Computed values

When TaNb3N4 (Imm2, no. 44) (+2.4% (001) biaxial strain) is calculated with MACE-MPA-0 (machine-learned potential), the ΔE vs. the undeformed cell is 24.99 meV/atom and the average in-plane stress (tensile positive) is 15.01 GPa.

When YGaN2 (P4/mmm, no. 123) is calculated with r2SCAN (remark: doubtful), the DOS within ~0.2 eV of E_F is 0.095 states/eV per atom.

When Pb2STe (P4/nmm, no. 129) is calculated with r2SCAN, the cell volume per atom is 31.0 A^3/atom.

When W5Ge3 (P6_3/mcm, no. 193) (-1% (10-10) biaxial strain) is calculated with SevenNet-0 (machine-learned potential), the ΔE vs. the undeformed cell is 0.503 meV/atom and the average in-plane stress (tensile positive) is -2.276 GPa.

We ran HSE06@PBE on ReAg2Cl6 (R-3) (remark: not the ground state) and found that its theoretical energy band gap is 2.38 eV.

When PtBrCl (Cc) (+1.5% biaxial strain in the (010) plane) is calculated with HSE06@PBE, the theoretical E_g (direct) is 2.504 eV.

When tetragonal zirconia (under uniaxial strain of -0.75% in the [110] direction) is calculated with PBEsol, the a-axis length is 3.577 angstrom, the unit-cell edge length c is 5.183 angstrom, the density is 6.172 g/cm³, the mean nearest-neighbour distance is 2.074 angstrom, the shortest Zr nearest-neighbour distance is 2.074 angstrom and the longest center-to-vertex distance in the Zr coordination polyhedron is 2.074 angstrom. In the lab, unstrained ZrO2 (tetragonal, P42/nmc) shows a = 5.11 Å (face-centred fluorite-type cell) and a density of 6.1 g/cm³.

When an isolated sheet of chromium antimony trisulfide (biaxial in-plane strain ε = +2.4%) is calculated with WC, the net magnetization is 0.60 μB per atom.

We ran PBE on Sc5InN6 (Cmmm) and found that its effective mass of electrons is 0.28 m0.

When TaNbN2 (P-6m2, no. 187) is calculated with PET-OMat-S (machine-learned potential), the min. optical phonon freq. at Γ (imag. as negative) is 159.1 cm^-1.

We ran PBE on CaZnF4 (P4/mmm, no. 123) and found that its cell volume per atom is 12.4 A^3/atom. Measurements on CaZnF4 (I41/a) find a volume of 13.00 Å³/atom (diffraction).

When Rb2ReF6 (P-3m1, no. 164) is calculated with HSE06, the net magnetization is 0.33 μB per atom.

We ran LDA on TiSiC2 (P-4m2, no. 115) and found that its effective mass of electrons is 0.49 m0.

We ran PBEsol on Zr4PtZn (C2/m, no. 12) (+3% strain along [100], no Poisson relaxation) and found that its DOS within ~0.2 eV of E_F is 0.721 states/eV per atom, its ΔE vs. the undeformed cell is 8.357 meV/atom and its longitudinal stress in uniaxial tension (+) or compression (−) is 4.506 GPa.

We ran PBE+D3(BJ) on Hf2Pt2SSe7 (P3m1, no. 156) (+0.75% (0001) biaxial strain) and found that its perpendicular strain ε_⊥ along the (0001) normal is -0.621 %.

When Ba2SrSi6N2O12 (P3, no. 143) (pressure: 12 GPa) is calculated with PBE, the hole effective mass m_h* harmonically averaged over directions is 1.963 m0.

We ran r2SCAN on ScGa2AlO6 (P-6m2, no. 187) and found that its E_form is -2.62 eV atom⁻¹.

When Co3Zn2 (R-3m) (no spin) is calculated with PBE, the DOS within ~0.4 eV of E_F is 1.563 states/eV per atom.

We ran PBEsol on LuFe2 (Fd-3m, no. 227) and found that its DOS within ~0.2 eV of E_F is 0.871 states/eV per atom, its spin polarisation near the Fermi level is 19.29 % and its highest spin moment of any atom is 1.611 Bohr magnetons. Experimentally, LuFe2 (Fd-3m) has an ordered moment of 1.7 μB (C15 cubic Laves, for Fe, neutron diffraction).

We ran GFN1-xTB (tight binding) on W3HfS8 (P-6m2, no. 187) (-1% (0001) biaxial strain) and found that its theoretical energy band gap is 0.15 eV.

When KVH3 (Pm-3m, no. 221) is calculated with PBE, the a-axis length is 3.887 angstrom, the density is 2.631 g/cm³ and the mean nearest-neighbour distance is 2.104 angstrom.

We ran PBE on Fe3AlC (Pm-3m, no. 221) (at the lattice parameters of Ti3AlC) and found that its DOS within ~0.2 eV of E_F is 1.157 states/eV per atom, its spin polarisation near the Fermi level is -64.81 % and its highest spin moment of any atom is 2.235 Bohr magnetons.

When Fe2AsBr (P-6m2, no. 187) is calculated with PBEsol, the DOS within ~0.2 eV of E_F is 0.924 states/eV per atom, the ⟨v_F⟩ is 2.098 10⁵ m/s, the spin polarisation near the Fermi level is -49.77 % and the highest spin moment of any atom is 1.871 Bohr magnetons.

We ran MACE-MPA-0 (machine-learned potential) on ZrPtSi2 (Pmn2_1, no. 31) (+1.2% (001) biaxial strain) and found that its ΔE vs. the undeformed cell is 3.285 meV/atom and its average in-plane stress (tensile positive) is 2.751 GPa.

When manganese telluride (P6_3/mmc, no. 194) (shear strain of +0.75% between the [0001] and [1-100] directions) is calculated with LDA (VWN) (remark: doubtful), the DOS within ~0.2 eV of E_F is 0.464 states/eV per atom.

When orthorhombic iron disulfide (+1.6% strain along [001], no Poisson relaxation) is calculated with LDA, the min. optical phonon freq. at Γ (imag. as negative) is 209.8 cm^-1.

When Zr2MoN3 (Immm, no. 71) is calculated with PBEsol, the cell volume per atom is 11.1 A^3/atom.

We ran PET-OMat-S (machine-learned potential) on AuInSn2 (P-3m1, no. 164) and found that its E_form is -0.07 eV atom⁻¹.

When ZrMoS4 (Cm, no. 8) is calculated with PBE+D3(BJ), the cell volume per atom is 18.8 A^3/atom.

When ScInAl2N4 (P2/m, no. 10) (+1% (001) biaxial strain) is calculated with PBE, the cell volume per atom is 10.5 A^3/atom.

When Ba2PtCdC6 (Fm-3m, no. 225) is calculated with LDA, the theoretical energy band gap is 0.00 eV.

We ran PBEsol on KLaSn2S6 (P4/mmm, no. 123) and found that its E_form is -0.89 eV atom⁻¹.